* BaRu₂Sb₂ (P4/nmm, no. 129): PBE mass density 8.28 g/cm³, atomization energy per atom 4.47 eV atom⁻¹, electronic DOS g(E_F) 0.67 per eV per atom
* HfFe6Ge6 (P6/mmm): PBE mass density 8.81 g/cm³, energy relative to the most stable decomposition products -12 meV/atom, atomization energy per atom 4.72 eV atom⁻¹, electronic DOS g(E_F) 0.57 per eV per atom
* LiNbVF₆ (P4₂nm, no. 102): r2SCAN formation energy from the elements -3.04 eV atom⁻¹
* GdPdAuIn (R3̄m, no. 166): r2SCAN largest atom-resolved magnetic moment 7.08 Bohr magnetons, μ_0M 0.00 T, unsigned degree of spin polarisation at E_F 0.0 %
* Y₂Co₃Si₅ (C2/c, no. 15): r2SCAN theoretical electronic band gap 0.00 eV
* MgCoBeH5 (P4/nmm), no spin: r2SCAN mass density 3.03 g/cm³, atomization energy per atom 2.82 eV atom⁻¹
* BaLaCoO₄ (I4mm, no. 107): r2SCAN net magnetic moment μ 0.00 μ_B/atom
* TiVMn₃ (P4/nmm, no. 129): r2SCAN net magnetic moment μ 0.00 μ_B/atom
* MgFeSiO₄ (Imma, no. 74): r2SCAN net magnetic moment μ 0.00 μ_B/atom
* Ca₂Sc₂S₅ (Cmcm, no. 63): r2SCAN+rVV10 mass density 2.86 g/cm³, atomization energy per atom 5.45 eV atom⁻¹
* BiMgO₂I (P4mm, no. 99): PBE net magnetic moment μ 0.00 μ_B/atom
* NiH (nickel monohydride) (P6₃/mmc, no. 194): r2SCAN mass density 7.97 g/cm³, atomization energy per atom 3.49 eV atom⁻¹, electronic DOS g(E_F) 0.391 per eV per atom
* LuAlO₃ (lutetium orthoaluminate) (R3̄c, no. 167): r2SCAN theoretical electronic band gap 6.04 eV
* WBe₃B₂ (P6/mmm, no. 191): r2SCAN net magnetic moment μ 0.00 μ_B/atom
* IrSeI (P42/mmc): rev-vdW-DF2 mass density 8.42 g/cm³, electronic DOS g(E_F) 0.125 per eV per atom
* V₂Pt (Cmcm, no. 63): PBE largest atom-resolved magnetic moment 1.11 Bohr magnetons, μ_0M 0.00 T, unsigned degree of spin polarisation at E_F 0.0 %, magnetic energy difference ΔE = E_other − E_FM (lowest-energy other order) -46 meV per magnetic atom
* LuRe₂B₂C (I4/mmm, no. 139): r2SCAN theoretical electronic band gap 0.00 eV
* double perovskite NaLa₂TaO₆: r2SCAN shear modulus G 55.9 GPa, elastic modulus (E) 143 GPa
* Ga₄As₂O₉ (P321, no. 150): HSE06 theoretical smallest direct band-gap energy E_g,dir 5.32 eV
* YCo₂B₂ (Fddd, no. 70): PBE volume 12.1 Å³ per atom [experimental value: YCo2B2 (I4/mmm): volume = 11.84 Å³/atom (diffraction)]
* TiNb₂Ni₄Pt₃ (Cm, no. 8): r2SCAN volume 13.9 Å³ per atom
* SrPd₂Hg (P6₃/mmc, no. 194), NM calculation: r2SCAN mass density 8.95 g/cm³, atomization energy per atom 3.17 eV atom⁻¹, electronic DOS g(E_F) 0.32 per eV per atom
* Li₂AgBi (F4̄3m, no. 216): r2SCAN mass density 7.00 g/cm³, energy relative to the most stable decomposition products 35 meV/atom, electronic DOS g(E_F) 0.01 per eV per atom
* TiVS2 (P-6m2): r2SCAN net magnetic moment μ 0.00 μ_B/atom
* perovskite caesium cadmium fluoride: DD-r2SCANH with spin-orbit coupling DD-r²SCANH direct–fundamental gap difference E_g,dir − E_g 1.31 eV
* L12 UIn₃, NM calculation: r2SCAN shear modulus G 46 GPa, elastic modulus (E) 116 GPa
* scheelite zirconium orthogermanate: PBE bulk modulus 202 GPa [experimental value: bulk modulus = 238 GPa]
* MgNi₂C (P4/mmm, no. 123), double counting: fixed, kelvin: 600: PBEsol+DMFT at 600 K with a fixed double counting DMFT magnetic-ion character of the band-edge states (lesser of the two edge values, 0 if there is no gap or a broad band defines it) 0.0 %
* CdMn3S4 (P-43m): r2SCAN net magnetization μ₀M with unconstrained spin directions 0.00 T, net moment per magnetic atom from an unconstrained noncollinear calculation 0.00 Bohr magnetons
* Ag2SrSnSe4 (I-42m): HSE06 volume 27.3 Å³ per atom
* CdNiF₄ (P2/c, no. 13), start: HSE06: DFT (HSE06) bandgap of the HSE06 calculation used as input to G0W0 4.85 eV
* Co₂(SO₄)(OH)₄·H₂O (C2/c, no. 15): r2SCAN+rVV10 net magnetic moment μ 0.00 μ_B/atom